Calculations on monoclinic Mg2LaGdSc4Pt4 (space group C2/m, #12) with DFT-PBEsol yield a ΔE_mix vs. P-3m1 MgLaSc2Pt2 and P-3m1 MgGdSc2Pt2 of 3.225 meV per atom, a Poisson's ratio (Hill) of 0.353, a longitudinal wave velocity of the polycrystalline aggregate of 3.633 km/s, a transverse sound velocity v_t of the polycrystalline aggregate of 1.730 km/s and a θ_D from the mean sound velocity of 211.3 K.

Calculations on triclinic Zn4Hf3SnO12 (space group P-1, #2) with r2SCAN+D3(BJ) yield an effective mass of electrons of 0.32 m_0.

With DFT-r2SCAN, we obtain for orthorhombic Ag2In (space group Cmcm, #63) (+1.5% (001) biaxial strain) a density of states N(E) averaged over approximately E_F ± 0.2 eV of 0.259 states/eV per atom and a mean in-plane stress σ_∥ (positive = tensile) of 1.669 GPa.

Calculations on orthorhombic TaV5 (space group Cmmm, #65) with MACE-MPA-0 (machine-learned potential) yield a minimum optical phonon frequency ω_min at the Γ point (imaginary modes negative) of 119.8 1/cm.

With DFT-r2SCAN, we obtain for orthorhombic Zn2Hg2SSeTe2 (space group Cmm2, #35) (remark: without LO-TO splitting) an ω_max(Γ) of 253 1/cm.

Calculations on delta-GaSe (space group P63mc) (-1% uniaxial strain along [1-100]) with r2SCAN0 yield a calculated smallest direct gap of 2.849 eV. As measured, GaSe (P63mc) has a band gap of 3.0 eV (film, 2 layers, 77 K, scanning tunnelling spectroscopy).

Calculations on trigonal Ti2Sn3C5 (space group P3m1, #156) with PET-MAD-S 1.6 (machine-learned potential) (remark: without LO-TO splitting) yield an ω_max(Γ) of 687 1/cm.

Calculations on trigonal HfTi2C2N (space group P3m1, #156) with DFT-PBEsol yield a basal-plane ρλ of 11.70 10⁻¹⁶ Ω m², a ρ_0λ along c of 20.75 10⁻¹⁶ Ω m², a Poisson's ratio (Hill) of 0.197, a longitudinal wave velocity of the polycrystalline aggregate of 8.049 km/s, a transverse sound velocity v_t of the polycrystalline aggregate of 4.943 km/s and a θ_D from the mean sound velocity of 741.9 K.

Calculations on tetragonal K2Mg2AsP (space group P4mm, #99) (superlattice, 1/1 stacking) with LAK yield a calculated band gap E_g of 2.28 eV.

With HSEsol, we obtain for PbTa2O6 (space group C2/m) a minimum optical phonon frequency ω_min at the Γ point (imaginary modes negative) of 42.39 1/cm.

With PET-OMat-S (machine-learned potential), we obtain for L12 MnPt3 (space group Pm-3m, #221) (+1.6% biaxial strain in (110), no Poisson relaxation) a minimum optical phonon frequency ω_min at the Γ point (imaginary modes negative) of 102.0 1/cm.

Calculations on cubic NbRhPb (space group F-43m, #216) with PET-OMAD-S (machine-learned potential) yield a K_0 of 143 GPa.

With DFT-PBEsol, we obtain for monoclinic Be2Ge2P3As (space group C2, #5) a ΔE_f of -0.25 eV/atom.

With optB88-vdW, we obtain for monoclinic MgCd3SeTe3 (space group Pm, #6) a calculated band gap E_g of 0.60 eV.

Calculations on tetragonal ruthenium monoboride (space group I4_1md, #109) with PET-OMat-S (machine-learned potential) yield a ΔE relative to P-6m2 of 64.17 meV per atom.

Calculations on tetragonal La2Zr2O5S2 (space group I4/mmm, #139) (at 6 GPa) with PET-MAD-S 1.6 (machine-learned potential) yield an average volume per atom of 17.2 Å^3/atom.